Simulation summary

YIn3GaN5 [R3m] was studied in GW (G₀W₀@HSE06), where its calculated smallest valence-to-conduction band gap at the same k-point equals 1.132 eV. Within DFT-PBEsol, Ga3AlBP5 [R3m] (-0.75% uniaxial strain along [11-20]) is found to have a calculated smallest valence-to-conduction band gap at the same k-point of 0.724 eV. Ba2HfZrO6 [Fm-3m] ((001) biaxial strain, ε = -2%) was studied in BEEF-vdW, where its calculated smallest valence-to-conduction band gap at the same k-point equals 3.432 eV. Cs2K2OI2 [I4/mmm] was studied in vdW-DF-C09, where its calculated smallest valence-to-conduction band gap at the same k-point equals 1.625 eV. Within DFT-HSE06, Au2GeSiS4 [Fmm2] is found to have a calculated smallest valence-to-conduction band gap at the same k-point of 1.792 eV. Within CAM-B3LYP, GeTiO4 [Pmmm] (lattice parameters set to GeSiO4 values) is found to have a calculated smallest valence-to-conduction band gap at the same k-point of 6.754 eV. Within DFT-r2SCAN, SrHfV2O8 [C2/m] (+1.5% uniaxial strain along [001], other dimensions held) is found to have a calculated smallest valence-to-conduction band gap at the same k-point of 3.552 eV. pyrite-type SiN2 (+2.4% biaxial strain in (001), no Poisson relaxation) was studied in GFN1-xTB (tight binding), where its calculated smallest valence-to-conduction band gap at the same k-point equals 6.794 eV. Within OFR2, BaLaAgS3 [Cmcm] (+3% uniaxial strain along [001]) is found to have a calculated smallest valence-to-conduction band gap at the same k-point of 2.208 eV. Within evGW@r2SCAN, CaZnSi2N4 [I-4] is found to have a calculated smallest valence-to-conduction band gap at the same k-point of 5.076 eV. AlBP2 [Pmn21] (+0.75% axial strain in the [100] direction) was studied in DFT-r2SCAN, where its calculated smallest valence-to-conduction band gap at the same k-point equals 0.879 eV. PtSeSO8 [Cm] ((010) biaxial strain, ε = +0.8%) was studied in HSE06+D3(BJ), where its calculated smallest valence-to-conduction band gap at the same k-point equals 3.677 eV. In the lab, CdTe (F-43m) shows a band gap of 1.44 eV. cinnabar-type CdTe was studied in rMS-RPBEl, where its calculated smallest valence-to-conduction band gap at the same k-point equals 0.259 eV. Within GW (G₀W₀@PBEsol), Ba2AlTaO6 [Fm-3m] is found to have a calculated smallest valence-to-conduction band gap at the same k-point of 5.303 eV. When Cu2InGaTe4 (alloy, I-42d) is measured, the band gap is 1.27 eV (film, optical absorption). Within OFR2, Cu2InGaTe4 [I-42m] is found to have a calculated smallest valence-to-conduction band gap at the same k-point of 0.183 eV. Within DFT-PBEsol, Cu2CdSiS2Te2 [C2] (+1% uniaxial strain along [001]) is found to have a calculated smallest valence-to-conduction band gap at the same k-point of 0.579 eV.